Simulation summary

PBEsol run on wurtzite ZnS (space group P63mc), -2% uniaxial strain along [0001] finished: mh* (harmonic average over directions) = 0.405 m_0, E_strained − E_unstrained = 3.180 meV/atom, uniaxial normal stress (compression negative) = -2.512 GPa [measured: unstrained ZnS (P63mc): hole mass 1.4 m_e (along c, top)]
PET-MAD-S 1.6+D3(BJ) (machine-learned potential) run on LiF (space group Fm-3m) finished: mean atomic volume = 7.8 Å^3/atom [measured: volume 8.17 Å³/atom (diffraction)]
PET-OMat-S (machine-learned potential) run on orthorhombic WTiCSi (space group Pmm2) finished: lowest zone-centre optic mode frequency (negative when imaginary) = 116.3 cm^-1
PBEsol run on antifluorite Li2S (space group Fm-3m), -1.5% biaxial strain in the (110) plane (remark: doubtful) finished: mean atomic volume = 14.7 Å^3/atom [measured: unstrained Li2S (Fm-3m): volume 15.62 Å³/atom (diffraction)]